As measured, Ru2P (Pnma) has a volume of 13.09 Å³/atom (diffraction). With MACE-MPA-0 (machine-learned potential), we obtain for Ru₂P (diruthenium phosphide) (Fm3̄m) a volume of 14.3 Å³ per atom.
Calculations on a freestanding sheet of Ga₃InSe₄ (Cm) (2L) with PBE+D3(BJ) yield a mean electron effective mass of 0.14 electron masses.
Calculations on Sn substituting for Mg (next to 10 Mg and 2 Pb) in Mg5Pb (P-62m) (1 in 30) with r2SCAN (remark: doubtful: it includes the strain energy of another functional's geometry) yield a substitution energy of -0.17 eV.
With HSE06@PBE, we obtain for the (010) surface of AgTeTl (Pnma) (slab thickness = 7.3 Å) an electron affinity of 3.81 eV.
With WC, we obtain for Ga₂GeSb₂Te₇ (P3m1) a density of states within about 0.4 eV of the Fermi level of 0.413 states/eV per atom.
With PET-OMat-S+D3(BJ) (machine-learned potential), we obtain for BiInSe₃ (P2₁/m) a lowest optical phonon at the zone centre (negative if imaginary) of 41.63 cm⁻¹.
Calculations on a neutral Sn interstitial in CoSn2 (I4/mcm) (24-atom cell) with r2SCAN yield a density of states within about 0.4 eV of the Fermi level of 0.457 states/eV per atom.
In experiments on In (I4/mmm), the mean surface energy is 0.674 J/m² (high temperature, near melting point). With PBE, we obtain for the (101̄0) surface of In (indium) (P6₃/mmc) (slab thickness = 5.8 Å) (remark: doubtful: it includes the strain energy of another functional's geometry) a surface energy of 0.27 J/m².
With PBE, we obtain for a Hᵢ× center in CaO (calcium oxide) (I4/mmm) (32-atom simulation cell, +3% equibiaxial strain parallel to (001)) a largest shift of a host atom of 0.266 Å.
With PBEsol, we obtain for MoO₈V₃ (Immm) a volume of 10.0 Å³ per atom.
With PBE, we obtain for a Vac_Sr× center in SrCeO₃ (strontium cerate) (P3m1) (simulation box of 45 atoms) a mean outward shift of the defect site's first shell of neighbours of 0.126 Å and a largest shift of a host atom of 0.254 Å.
With LDA, we obtain for a Vac_Te× center (site 1 of 5) in a sheet of Ge₂Sb₄Se₃Te₅ (supercell size: 28 atoms, reference: pure elements) (remark: doubtful: it includes the strain energy of another functional's geometry) a formation energy of 1.57 eV.